Calculated properties

* Na<sub>2</sub>PdF<sub>3</sub>Cl (Amm2): DFT-LDA calculated minimum direct band gap 0.603 eV
* CsSrH<sub>3</sub> (Pm-3m), -1% uniaxial strain parallel to [001]: HSE06@PBE calculated minimum direct band gap 3.773 eV
* HgTa2O6 (P42/mnm), -1.5% biaxial strain in the (001) plane: HSE06 hybrid DFT calculated minimum direct band gap 3.906 eV, energy difference ΔE with respect to the unstrained lattice 5.130 meV atom⁻¹, mean in-plane stress (negative in compression) -4.066 GPa
* Ge4SSe2Te (Pm), +1.5% shear strain between [010] and [100]: HSE06 hybrid DFT calculated minimum direct band gap 1.171 eV
* Cd<sub>5</sub>SnS<sub>5</sub>Se (P3m1), lattice parameters set to Pb<sub>5</sub>SnS<sub>5</sub>Se values: r2SCAN meta-GGA calculated minimum direct band gap 0.858 eV
* PbCdSe<sub>2</sub> (Pmmn): r2SCAN+rVV10 calculated minimum direct band gap 1.021 eV
* GaB<sub>2</sub>N<sub>2</sub>As (Fmm2): DD-PBE0 calculated minimum direct band gap 1.695 eV
* C<sub>16</sub>H<sub>12</sub>N<sub>8</sub>Te<sub>2</sub> (P-1): HSE06+D3 calculated minimum direct band gap 2.784 eV
* Sr<sub>2</sub>HfSe<sub>4</sub> (I4/mmm): HSE06 hybrid DFT calculated minimum direct band gap 1.243 eV
* C<sub>5</sub>H<sub>13</sub>N<sub>3</sub>O<sub>3</sub> (P-1), biaxial ε<sub>∥</sub> = +1%, (001) plane: HSE06+D3(BJ) calculated minimum direct band gap 5.774 eV, energy difference ΔE with respect to the unstrained lattice 0.199 meV atom⁻¹, mean in-plane stress (negative in compression) 0.427 GPa
* SrTa<sub>2</sub>O<sub>6</sub> (strontium metatantalate) (P4/mmm): HSE06 hybrid DFT calculated minimum direct band gap 4.182 eV, median energy of optical transitions 9.569 eV; vs lab value: SrTa2O6 (orthorhombic, Pnma): band gap = 4.4 eV
* Li<sub>8</sub>SnPbO<sub>8</sub> (Amm2): DFT (PBEsol) calculated minimum direct band gap 1.864 eV
* C<sub>3</sub>H<sub>3</sub>IO<sub>2</sub> (Cmce), external pressure of 1.5 GPa: DFT-LDA calculated minimum direct band gap 2.342 eV
* orthorhombic WSnO<sub>4</sub>, +2.4% [010]/[001] shear strain: HSE06 hybrid DFT (remark: doubtful: the differences between the cells may be largely numerical noise or rounding) calculated minimum direct band gap 2.207 eV; vs lab value: unstrained WSnO4 (β, cubic, P213): band gap = 2.6 eV
* BiAlPAs (Cm): M06 calculated minimum direct band gap 1.711 eV
* Ba<sub>2</sub>PH (P4/nmm): DFT (PBEsol) calculated minimum direct band gap 0.565 eV
* RbLi3S2 (rubidium lithium sulfide) (C2/m, #12), +2.25% biaxial strain in the (100) plane, other dimensions held: HSE06 hybrid DFT calculated minimum direct band gap 4.030 eV, energy difference ΔE with respect to the unstrained lattice 3.367 meV atom⁻¹, mean in-plane stress (negative in compression) 1.255 GPa
* AgNCO (P2<sub>1</sub>/m), external pressure of 1.5 GPa: rev-vdW-DF2 calculated minimum direct band gap 3.183 eV
* In<sub>2</sub>AlGaSe<sub>6</sub> (R3m), +0.75% uniaxial strain parallel to [11-20]: rev-vdW-DF2 calculated minimum direct band gap 0.422 eV
* C<sub>10</sub>H<sub>6</sub>I<sub>6</sub>N<sub>2</sub>O<sub>2</sub> (P-1): optB88-vdW calculated minimum direct band gap 1.572 eV
* COTe (R3m): LDA+SOC calculated minimum direct band gap 2.247 eV
* Ba3SSe2 (P-3m1), -1% biaxial strain in the (11-20) plane: GLLB-SC calculated minimum direct band gap 4.207 eV
* ZrPt2Se6 (C2/m), +2.4% biaxial strain in the (001) plane, other dimensions held: HSE06+D3 calculated minimum direct band gap 1.316 eV, m<sub>h</sub>* (harmonic average over directions) 0.512 m₀
* CsYS<sub>2</sub> (R-3m): r2SCAN meta-GGA calculated minimum direct band gap 3.098 eV
* NaInO<sub>2</sub> (sodium indate) (R-3m), -0.8% uniaxial strain parallel to [1-100]: HSE06 hybrid DFT calculated minimum direct band gap 3.662 eV, energy difference ΔE with respect to the unstrained lattice 0.610 meV atom⁻¹, axial stress under uniaxial loading (tensile positive) -1.634 GPa; vs lab value: unstrained NaInO2 (R-3m): band gap = 3.9 eV (powder)
* C<sub>7</sub>H<sub>8</sub>Te (P2<sub>1</sub>): rVV10 calculated minimum direct band gap 2.554 eV
* Rb<sub>2</sub>CaSe<sub>2</sub>O<sub>8</sub> (R-3m), biaxial ε<sub>∥</sub> = -2.25%, (0001) plane: PBEsol+D3(BJ) calculated minimum direct band gap 4.058 eV
* Mg2Zn3S5 (Imm2): r2SCAN meta-GGA calculated minimum direct band gap 3.117 eV
* ZnGa<sub>2</sub>Se<sub>4</sub> (zinc gallium selenide) (Fd-3m): evGW0@r2SCAN calculated minimum direct band gap 1.698 eV; vs lab value: ZnGa2Se4 (defective stannite, I-42m): band gap = 2.44 eV (single crystal, 0 K, temperature-dependent optical absorption)
* PtZr<sub>3</sub>S<sub>6</sub>Se<sub>2</sub> (R-3m), +0.8% uniaxial strain parallel to [0001]: DFT-LDA calculated minimum direct band gap 0.367 eV
* Ba2PbS3 (P-3m1): PBEsol+D3(BJ) calculated minimum direct band gap 1.993 eV
* KRhGeS<sub>4</sub> (Imma), lattice parameters set to AgRhGeS<sub>4</sub> values: DFT-LDA calculated minimum direct band gap 1.306 eV